First-principles data

InAl₂N₃ (space group Cc), -1.5% biaxial strain in the (010) plane by PBEsol → V/N 11.7 A^3/atom
AgRu (space group Pmmn) by r2SCAN+rVV10 → V/N 15.2 A^3/atom
SiZrTa₂O₈ (space group P-4m2) by MACE-MPA-0 (machine-learned potential) → V/N 10.7 A^3/atom
W₄SSe₇ (space group Pm) by GFN1-xTB (tight binding) → V/N 18.6 A^3/atom
hcp hafnium (space group P6₃/mmc) by CHGNet 0.3.0 (machine-learned potential) → V/N 22.4 A^3/atom [measured: volume 22.38 Å³/atom (diffraction)]
cubic BZO (space group Pm-3m), started as P4mm by LDA → V/N 14.3 A^3/atom [measured: volume 14.73 Å³/atom (diffraction)]
silicon dioxide (space group C2/c) by PBEsol → V/N 15.2 A^3/atom [measured: volume 17.22 Å³/atom (diffraction)]
Zn₂SeTe (space group R-3m) by MACE-MPA-0 (machine-learned potential) → V/N 21.5 A^3/atom